{"formula": "palladium tetrafluoride", "sg": "Fdd2, No. 43", "case": "biaxial ε∥ = +1.6%, (001) plane", "xc": "DFT-PBEsol", "cell volume per atom [Å^3/atom]": 12.8, "expt.": "unstrained PdF4 (Fdd2): volume 12.57 Å³/atom (diffraction)"}
{"formula": "Fe1 Pd2 Ru1 Ti8", "sg": "I4/mmm, No. 139", "xc": "DFT (LDA)", "DOS within ~0.4 eV of EF [states/eV per atom]": 0.893}
{"formula": "Y3Ni2O6", "sg": "I4/mmm", "xc": "MACE-MPA-0 (machine-learned potential)", "elastic stiffness constant C44 [GPa]": 8.61, "νH": 0.351}
{"formula": "Nb1 O5 V1", "sg": "Ama2, No. 40", "xc": "DFT-HSE06", "computed bandgap [eV]": 3.56}
{"formula": "Au1 In1 Li2", "sg": "F4̄3m, No. 216", "xc": "DFT-r2SCAN", "room-temperature resistivity [μΩ·cm]": 9.2}
{"formula": "Ag1 Mg2 Pt1", "sg": "Fm3̄m, No. 225", "xc": "SCAN+rVV10", "computed bandgap [eV]": 0.00}
{"formula": "Br1 Cd1 H1 O1", "sg": "P6₃mc, No. 186", "case": "biaxial ε∥ = +3%, (0001) plane", "xc": "DFT-PBEsol", "E_strain [meV/atom]": 8.129, "mean in-plane stress (negative in compression) [GPa]": 2.617}
{"formula": "rhombohedral barium titanate", "case": "biaxial ε∥ = +2%, (101̄0) plane", "xc": "DFT-HSE06", "computed bandgap [eV]": 3.86, "expt.": "BaTiO3 (P4mm): band gap 3.3 eV (n-type)"}